{"formula": "Ir2PtNiSi4", "sg": "Pm", "case": "on the lattice of Co2PtNiSi4", "xc": "PBE", "remark": "doubtful: the k-mesh, or the interpolation on it, may be too coarse", "density of states N(E) averaged over approximately EF ± 0.2 eV [states/eV per atom]": 0.224}
{"formula": "L12 lanthanum tristannide", "xc": "rev-vdW-DF2", "remark": "doubtful", "density of states N(E) averaged over approximately EF ± 0.2 eV [states/eV per atom]": 0.590}
{"formula": "L10 NiFe", "sg": "P4/mmm", "xc": "WC", "density of states N(E) averaged over approximately EF ± 0.2 eV [states/eV per atom]": 0.641, "⟨vF⟩ [10⁵ m/s]": 4.553, "spin polarization ratio near the Fermi energy [%]": -26.21, "largest local magnetic moment (spin contribution) [μB]": 2.542, "measured": "NiFe (alloy, Fm-3m): ordered moment = 2.6 μB (for Fe, neutron diffuse scattering)"}
{"formula": "InAg2", "sg": "P6_3/mmc", "xc": "LDA", "density of states N(E) averaged over approximately EF ± 0.2 eV [states/eV per atom]": 0.266}
{"formula": "CuO4I", "sg": "I-42m", "xc": "PBE+D3(BJ)", "remark": "doubtful", "density of states N(E) averaged over approximately EF ± 0.2 eV [states/eV per atom]": 0.241}
{"formula": "CoFe3", "sg": "P4/mmm", "xc": "LAK", "density of states N(E) averaged over approximately EF ± 0.2 eV [states/eV per atom]": 0.355, "⟨vF⟩ [10⁵ m/s]": 5.199, "spin polarization ratio near the Fermi energy [%]": -35.14, "largest local magnetic moment (spin contribution) [μB]": 2.859}
{"formula": "B1 hafnium mononitride", "case": "-2.4% biaxial strain in (001), no Poisson relaxation", "xc": "PBEsol", "density of states N(E) averaged over approximately EF ± 0.2 eV [states/eV per atom]": 0.292, "⟨vF⟩ [10⁵ m/s]": 11.12}
{"formula": "B2 nickel monoaluminide", "xc": "PBE", "density of states N(E) averaged over approximately EF ± 0.2 eV [states/eV per atom]": 0.425, "⟨vF⟩ [10⁵ m/s]": 7.258, "shear modulus (VRH average) [GPa]": 71.68, "Hill-averaged Young's modulus [GPa]": 186.9, "C11 [GPa]": 204.4, "C12 [GPa]": 136.1, "measured": "shear modulus = 76 GPa, Young's modulus = 188 GPa (B2, polycrystal, 298 K, stoichiometric), C11 = 199 GPa, C12 = 135.4 GPa (single crystal)"}
{"formula": "B2 MgY", "sg": "Pm-3m", "xc": "PBE", "density of states N(E) averaged over approximately EF ± 0.2 eV [states/eV per atom]": 1.229, "⟨vF⟩ [10⁵ m/s]": 3.330}
{"formula": "CdKI3", "sg": "Pm-3m", "xc": "LDA", "density of states N(E) averaged over approximately EF ± 0.2 eV [states/eV per atom]": 0.372}
{"formula": "PtBaGe", "sg": "P-6m2", "xc": "PBEsol", "density of states N(E) averaged over approximately EF ± 0.2 eV [states/eV per atom]": 0.852, "free-carrier plasma energy averaged over all directions [eV]": 4.087, "intraband plasma frequency ωp (E ∥ ab) [eV]": 4.703, "unscreened plasma frequency along c [eV]": 2.426, "direction-averaged ρλ [10⁻¹⁶ Ω m²]": 15.91, "basal-plane resistivity scaling figure of merit (ρ0λ) [10⁻¹⁶ Ω m²]": 13.78}
{"formula": "Pd2NdSi2", "sg": "I4/mmm", "xc": "r²SCAN", "density of states N(E) averaged over approximately EF ± 0.2 eV [states/eV per atom]": 0.638, "spin polarization ratio near the Fermi energy [%]": 8.33, "largest local magnetic moment (spin contribution) [μB]": 2.784}
{"formula": "Re3B", "sg": "Cmcm", "case": "-2.25% biaxial strain in (001), no Poisson relaxation", "xc": "LDA", "density of states N(E) averaged over approximately EF ± 0.2 eV [states/eV per atom]": 0.536, "strain energy per atom [meV per atom]": 38.55, "average of the two in-plane principal stresses (tension taken as positive) [GPa]": -23.78}
{"formula": "MgSi3", "sg": "P-6m2", "xc": "PBEsol", "remark": "doubtful: it relaxed to a cell whose proportions differ from the given one's by over 8%", "density of states N(E) averaged over approximately EF ± 0.2 eV [states/eV per atom]": 0.363, "⟨vF⟩ [10⁵ m/s]": 11.90}
{"formula": "Nb3HfSi4", "sg": "Pm", "xc": "LAK", "density of states N(E) averaged over approximately EF ± 0.2 eV [states/eV per atom]": 0.447}
{"formula": "Fe3SO6", "sg": "R3", "xc": "r²SCAN", "density of states N(E) averaged over approximately EF ± 0.2 eV [states/eV per atom]": 0.509, "spin polarization ratio near the Fermi energy [%]": -92.06, "largest local magnetic moment (spin contribution) [μB]": 3.827}